Calculations on CH2N4 (P1) (external pressure of 6 GPa) with LDA yield a theoretical VBM–CBM gap of 4.4 eV.

Calculations on Cs2AgRhCl6 (P-3m1) with HSE06 yield a theoretical VBM–CBM gap of 2.5 eV.

Calculations on Sn5SSe2Te2 (R3m) with HSE06 (remark: doubtful: the cells may differ in a second way, such as a distortion that only some of them made, so their differences needn't come from the stated change) yield a theoretical VBM–CBM gap of 0.3 eV.

Calculations on Cs2RbAsF6 (Fm-3m) (uniaxial strain ∥ [110]: -0.8%) with DD-RSH-CAM yield a theoretical VBM–CBM gap of 8.4 eV.

With LDA, we obtain for Cu2ZnIn2S5 (Cm) a theoretical VBM–CBM gap of 0.0 eV.

Calculations on Au2ZnGeTe4 (I-4) with HISS yield a theoretical VBM–CBM gap of 0.4 eV.

Calculations on In2ZnZrN4 (Pm) with HSE06 yield a theoretical VBM–CBM gap of 1.7 eV.

With HISS, we obtain for silver aluminum sulfide (R-3m) a theoretical VBM–CBM gap of 3.0 eV. Measurements on AgAlS2 (I-42d) find a band gap of 3.19 eV (the energy of the direct band-edge exciton, at 300 K, by thermoreflectance spectroscopy, on a single crystal).

Calculations on Cs2RbTlPd2S4 (Cm) with r²SCAN yield a theoretical VBM–CBM gap of 1.4 eV.

With HISS, we obtain for ZrPt2S5Se (P3m1) a theoretical VBM–CBM gap of 1.1 eV.

Calculations on CsKLiBi (R3m) with r²SCAN+rVV10 yield a theoretical VBM–CBM gap of 0.3 eV.

Calculations on Hf2ZrLiN (P4/mmm) with HISS yield a theoretical VBM–CBM gap of 0.0 eV.

Calculations on Sb3Ga2As5 (R3m) with MGGAC yield a theoretical VBM–CBM gap of 0.0 eV.

Calculations on ZnCdGe2As4 (I-4) with HSE06 yield a theoretical VBM–CBM gap of 0.7 eV.

With HSEsol, we obtain for MgY3N (Pm-3m) a theoretical VBM–CBM gap of 0.0 eV.

Calculations on InGaAl3Sb5 (R3m) with r²SCAN+D3(BJ) yield a theoretical VBM–CBM gap of 0.5 eV.